formula  symmetry  case  functional  remark  result  expt.
Zr2NbSb  Ama2  -  PBEsol  -  density of states N(E) averaged over approximately EF ± 0.2 eV 1.367 states/eV per atom; Hill-averaged shear modulus GH 25.65 GPa; VRH-averaged elastic modulus E 72.29 GPa; Poisson's ratio from the Hill-averaged bulk and shear moduli 0.409; vL (polycrystal) 4.509 km s⁻¹; transverse acoustic velocity vT in polycrystalline form 1.769 km s⁻¹  -
Ca2Au2PSb  P3m1  at p = 4 GPa  r2SCAN  without LO-TO splitting  highest Γ-point phonon frequency 229 cm⁻¹  -
tetragonal PdO  -  +1% uniaxial strain parallel to [001]  PBEsol+DMFT  -  highest long-lived on-site d-electron moment in the paramagnetic (PM) phase 0.059 μB; largest instantaneous d-shell magnetic moment 0.865 μB; mass enhancement factor 1.200  -
Cd5SeTe4  R3m  on the lattice of Hg5SeTe4  r2SCAN  -  calculated bandgap energy 0.8 eV  unstrained Cd5SeTe4 (alloy, F-43m): band gap = 1.43 eV (photoluminescence)
NbRuRhCu  Pmmm  -  HSE06  -  density of states N(E) averaged over approximately EF ± 0.2 eV 0.657 states/eV per atom; Fermi-surface average of vF 3.790 10⁵ m/s; Hill-averaged shear modulus GH 96.80 GPa; VRH-averaged elastic modulus E 256.7 GPa; Poisson's ratio from the Hill-averaged bulk and shear moduli 0.326; vL (polycrystal) 5.901 km s⁻¹  -
Hg2SnSiP4  I-4  -  LDA  -  effective mass of electrons 0.05 m_e  -
Ir3Zn  P-6m2  -  MACE-MPA-0 (machine-learned potential)  without LO-TO splitting  highest Γ-point phonon frequency 177 cm⁻¹  -
In4AlP5  R3m  using the In4AlAs5 cell parameters  PBEsol  -  calculated min. direct gap 0.319 eV  Al0.2In0.8P (P63mc): band gap = 1.8 eV (nanostructure, 300 K, broad cathodoluminescence peak assigned to the shell)
Zr2InN  R-3m  -  HSE06  -  average volume per atom 17 A^3/atom  -
Ru5Pt  P-62m  -  HSE06  -  compression modulus 354 GPa  -
LiCa2AgF6  R3  -  PBEsol  -  ΔHf -3.1 eV per atom  -
ZnSiS3  R-3  -  HSE06  without LO-TO splitting  highest Γ-point phonon frequency 503 cm⁻¹  -
TaNbPd4  Pmmm  -  HSE06  -  calculated bandgap energy 0.0 eV  -
Ge3Si3C2  Cm  -  BLYP  -  calculated bandgap energy 0.0 eV  -
K2Na2SiO4  C2/m  -  r2SCAN  without LO-TO splitting  highest Γ-point phonon frequency 684 cm⁻¹  -
RuAsP  Pmn2_1  -  rev-vdW-DF2  doubtful: it includes the strain energy of another functional's geometry  ΔHf -0.5 eV per atom  -
In7N2P4As  R3m  -  r2SCAN+rVV10  -  ΔHf -0.1 eV per atom  -
Er2BiN2  I4/mmm  -  r2SCAN  -  ΔHf -1.0 eV per atom  -
Zn5Ga2S8  I-4m2  -  PBEsol  -  isotropically averaged refractive index n(λ → ∞) 2.499  -
Al2Ga2SiO8  C2/m  -  MACE-MPA-0 (machine-learned potential)  -  compression modulus 173 GPa  -
BaZn3  P4/mmm  -  r2SCAN  -  density of states N(E) averaged over approximately EF ± 0.2 eV 0.545 states/eV per atom; free-carrier plasma energy averaged over all directions 5.827 eV; in-plane Drude plasma frequency 6.593 eV; intraband plasma frequency ωp (E ∥ c) 3.864 eV; directionally averaged resistivity–mean free path product 12.09 10⁻¹⁶ Ω m²; in-plane ρλ product 9.709 10⁻¹⁶ Ω m²  -
SrCa3Ge4  Cm  +1% uniaxial strain parallel to [100]  OFR2  -  calculated bandgap energy 0.0 eV  -
IrPdZnGa  F-43m  -  r2SCAN  -  ΔHf -0.5 eV per atom  -
MoPt2-type VPt2  -  -  PBEsol  -  density of states N(E) averaged over approximately EF ± 0.2 eV 0.677 states/eV per atom; Fermi-surface average of vF 4.701 10⁵ m/s; free-carrier plasma energy averaged over all directions 5.730 eV; directionally averaged resistivity–mean free path product 8.328 10⁻¹⁶ Ω m²  -
InGa2AlAs4  Amm2  -  PBEsol  -  calculated bandgap energy 0.3 eV  -
ZrSiO4  I4_1/amd  under biaxial strain of -1% in the (110) plane  PBEsol  -  average volume per atom 11 A^3/atom  unstrained ZrSiO4 (I41/amd): volume = 10.90 Å³/atom (diffraction)
PNO2F6  Cmmm  -  r2SCAN+D3(BJ)  without LO-TO splitting  highest Γ-point phonon frequency 2453 cm⁻¹  -
RbAlS2  C2/c  -  r2SCAN  -  average distance from Rb to its 8 nearest neighbors 3.586 Å  -
CsK2RbAu2P2  Pm  under biaxial strain of -2% in the (001) plane  r2SCAN  -  calculated min. direct gap 1.126 eV  -
CsK2F3  P-3m1  -  r2SCAN  -  effective mass of electrons 0.47 m_e  -
Co6ZnGaPb4  P6/mmm  -  HSE06  doubtful: the cell isn't fully relaxed  magnetic moment per atom 0.9 μB per atom  -
Ba4ZnAu  P4/mmm  -  HISS  -  density of states N(E) averaged over approximately EF ± 0.4 eV 1.166 states/eV per atom; highest phonon frequency at q = 0 for the cell used in the calculation 98.53 cm⁻¹  -